[SevenNet-0 (machine-learned potential)] BaSrZr2O6 (Amm2), +2.4% uniaxial strain along [001]: energy difference ΔE with respect to the unstrained lattice = 4.679 meV/atom, uniaxial tensile stress (negative in compression) = 4.090 GPa
[PBEsol0] Sc₂Cd₃SnO₈ (Cm): computed Eg = 3.01 eV
[DFT (PBEsol)] Fe₂CoNi (P4/mmm): volume per atom = 10.7 A^3/atom
[DFT (PBE)] GaZr (P6̄m2), with the lattice vectors of HfZr: nearest-neighbor distance averaged over all atoms = 3.163 angstrom, ⟨dNN⟩ (Ga site, 12-fold coordination) = 3.189 angstrom
[HSE06 hybrid DFT] Ga2AlSbAs2 (P3m1): computed minimum direct band gap = 0.653 eV
[DFT (PBE)] HfNbCN (R3m) (remark: doubtful: it includes the strain energy of another functional's geometry): formation enthalpy = -1.13 eV per atom
[DFT-LDA] MgCuO₂ (Amm2) (remark: doubtful: it includes the strain energy of another functional's geometry): formation enthalpy = -1.90 eV per atom
[HSE06@PBE] CaF₂ (Pmc2₁), [100]–[010] shear strain: +3.38%: computed minimum direct band gap = 8.926 eV; vs experiment: unstrained CaF2 (Fm-3m): smallest direct gap 12.1 eV (far-UV reflectance)
[r2SCAN meta-GGA] LaYBr₃Cl₃ (P6̄), biaxially strained by +1.5% in the (0001) plane: computed minimum direct band gap = 3.850 eV
[PBE0] Mg2TiSiO6 (R3), +2% uniaxial strain along [0001]: computed minimum direct band gap = 5.936 eV
[r2SCAN meta-GGA] Ga₄TeSe₂S, two-dimensional structure: computed Eg = 2.05 eV
[r2SCAN meta-GGA] RbAg₄In₆ (P6̄m2), 8 GPa: change in cell volume = -10.94 %
[DFT (PBE)] RbKLa₂Te₄ (C2/m): volume per atom = 40.8 A^3/atom
[DFT (PBE)] SrAuBi (P6₃/mmc): volume per atom = 30.8 A^3/atom; vs experiment: volume 28.80 Å³/atom (diffraction)
[DFT (PBEsol)] Sr2HfSiO6 (Fm-3m): minimum optical phonon frequency ω_min at the Γ point (imaginary modes negative) = 69.42 cm⁻¹, ε∞ (isotropic average) = 4.284, orientationally averaged refractive index in the long-wavelength limit = 2.070, Δn (ne − no) = 0.000
[LAK] Mo3Al5 (P4/mmm): formation enthalpy = -0.18 eV per atom
[PBE+D3(BJ)+SOC] Ag₇In₃ (P3m1), biaxially strained by -0.75% in the (0001) plane: density of states N(E) averaged over approximately EF ± 0.2 eV = 0.328 states/eV per atom
[DFT (PBEsol)] zinc-blende Si₀.₅Ge₀.₅ (F4̄3m): ΔE relative to Imm2 = 5.94 meV/atom
[DFT (PBE)] VW₄Si₁₀ (I4/mmm), 4 GPa: lattice constant a = 3.189 angstrom, c = 39.08 angstrom, calculated density = 8.918 g/cc, nearest-neighbor distance averaged over all atoms = 2.569 angstrom, shortest W–neighbor distance in the first coordination shell = 2.594 angstrom, d_max from W to its first coordination shell = 2.653 angstrom
[DFT (PBEsol)] ordered Sn₀.₅Si₀.₅O₂ (P2), biaxially strained by -1.2% in the (100) plane: volume per atom = 13.8 A^3/atom
[SevenNet-l3i5 (machine-learned potential)] In₂Ga₂N₃Sb (P1): Voigt–Reuss–Hill shear modulus = 13.46 GPa, E_Hill = 36.36 GPa, polycrystalline Poisson's ratio ν (Hill average) = 0.350, polycrystalline P-wave velocity = 3.145 km/s, transverse sound velocity vt of the polycrystalline aggregate = 1.509 km/s, Debye temperature ΘD from the average sound velocity = 190.3 K
[optB88-vdW] ordered Sc₀.₅In₀.₅N (P4/mmm), +0.75% uniaxial strain parallel to [001]: computed minimum direct band gap = 0.483 eV
[revPBE] MnNiH4 (Cmmm): computed Eg = 0.00 eV
[r2SCAN meta-GGA] Na4SbCoO5 (Cmcm): magnetic moment = 0.35 μB per atom